* Si8C5Ge3 (space group Pm), at 20 GPa: r²SCAN cell volume per atom 12.0 Å3/atom
* HfTiS4 (space group P-4m2): MACE-MPA-0 (machine-learned potential) cell volume per atom 19.2 Å3/atom
* Li2TaNbO6 (space group R-3), +1% uniaxial strain along [11-20]: GGA-PBEsol cell volume per atom 10.6 Å3/atom
* TiPdSi2 (space group P21/m), +1.2% biaxial strain in the (100) plane: DFT-LDA cell volume per atom 14.6 Å3/atom
* TiSiO4 (space group C2), +4.5% uniaxial strain along [001]: MACE-MPA-0 (machine-learned potential) cell volume per atom 19.1 Å3/atom
* NiSnO3 (space group R3c): r²SCAN cell volume per atom 11.0 Å3/atom
* NaPSeTe (space group P3m1): GGA-PBE cell volume per atom 32.3 Å3/atom
* HfTiN (space group Cmmm), -1% biaxial strain in the (100) plane: optB88-vdW cell volume per atom 13.8 Å3/atom
* Li2PdAl (space group F-43m): GGA-PBEsol cell volume per atom 13.7 Å3/atom [lab value: volume = 13.72 Å³/atom (diffraction)]
* rock-salt GeSe (space group Fm-3m): GGA-PBEsol cell volume per atom 21.6 Å3/atom [lab value: GeSe (Pnma): volume = 22.91 Å³/atom (diffraction)]
* BaSr3 (space group Fm-3m): GGA-PBEsol cell volume per atom 53.3 Å3/atom
* AlIn2GaAs4 (space group P-42m), +1.6% uniaxial strain along [001]: SevenNet-l3i5 (machine-learned potential) cell volume per atom 26.8 Å3/atom